First-principles data

Bi3SnS6 [Cmc21] was studied in r²SCAN+rVV10, where its density equals 6.18 g/cm³, its energy above competing phases equals 97 meV/atom, its cohesive energy equals 3.33 eV/atom and its states at Fermi level equals 0.09 per eV per atom.
Within r2SCAN meta-GGA, Na3Au2Sn [Fmm2, #42] is found to have a volume of 23.3 Å³/atom.
half-Heusler ScAuSn (compare: mixture) was studied in DFT (PBEsol), where its volume in PBEsol equals 22.05 Å³ per atom and its formation energy in PBEsol equals -0.820 eV per atom. Experimentally, it has a volume of 22.04 Å³/atom (diffraction).
Within r²SCAN+rVV10, Ba2SrTi2O7 [I4mm] is found to have a density of 5.77 g/cm³, an energy above competing phases of 10 meV/atom and a cohesive energy of 6.43 eV/atom.
V5Se8 [C2/m, #12] was studied in r2SCAN meta-GGA, where its bulk modulus equals 64 GPa.
Sc2Zr3Ge4 (11-3) [P21/c, #14] was studied in r2SCAN meta-GGA, where its work function equals 3.68 eV.
Within r2SCAN meta-GGA, NiTi2O5 (110) [Cmcm, #63] is found to have an adsorption energy of H2O by r2SCAN of -0.87 eV, an adsorption energy of NH3 by r2SCAN of -1.11 eV and an adsorption energy of H2O less that of NH3 by r2SCAN of 0.238 eV.
Within r2SCAN meta-GGA, SrLaAl4 [F-43m, #216] is found to have a volume of 22.8 Å³/atom.
Within HSE06 hybrid DFT, K2Zn3S4 [Ibam, #72] is found to have a calculated least direct gap of 3.90 eV. In the lab, K2Zn3S4 (P2/c) shows a band gap of 3.7 eV (powder, diffuse reflectance).
TaFeSi2 [Immm, #71] was studied in r2SCAN meta-GGA, where its elongation of the equilibrium shape equals 1.02, its flatness of the equilibrium shape equals 1.03, its share of the equilibrium shape on its main form of face equals 20 %, its mean surface energy of the equilibrium shape equals 2.208 J/m², its formation energy of a 5 nm particle equals -0.210 eV per atom and its sphericity of the equilibrium shape equals 0.97.
ordered ZnTe0.5Se0.5 [P3m1, #156] was studied in r²SCAN+rVV10, where its shear modulus equals 26 GPa and its Young's modulus equals 69 GPa.
Sr16Y7Bi8GeO48 [P1, #1] was studied in r²SCANh, where its formation energy equals -2.58 eV/atom.
A hydrogen interstitial in Ba3W2O9 [R-3c, #167] was studied in the study of a defect in HSE06 (with r²SCAN's lattice and size correction), where its defect's donor level by HSE06, below the conduction-band bottom equals 1.10 eV, its defect's acceptor level by HSE06, above the valence-band top equals 3.98 eV, its defect's deepest level by HSE06, from the nearer band edge equals 1.10 eV and its formation energy of interstitial H⁺ at the valence-band top, from H2 gas, by HSE06 equals -2.23 eV.
Within r²SCAN+rVV10, SnSb4Se8 [F-43m, #216] is found to have a formation energy of -0.27 eV/atom.
Within r2SCAN meta-GGA, a neutral zinc-site vacancy in Cu2ZnSnTe2Se2 [C2, #5] (under zinc-rich conditions) is found to have a formation energy of 1.27 eV.
Hg2Ir2O7 [Fd-3m, #227] was studied in r2SCAN meta-GGA, where its volume equals 12.1 Å³/atom.